1. cubic LaB$_6$ (Pm$\bar{3}$m): r²SCAN volume 10 Å³/atom; vs measured: volume = 10.26 Å³/atom (diffraction)
2. monoclinic ordered SnGe$_{0.5}$Si$_{1.5}$N$_4$ (Pm): PBEsol volume 13 Å³/atom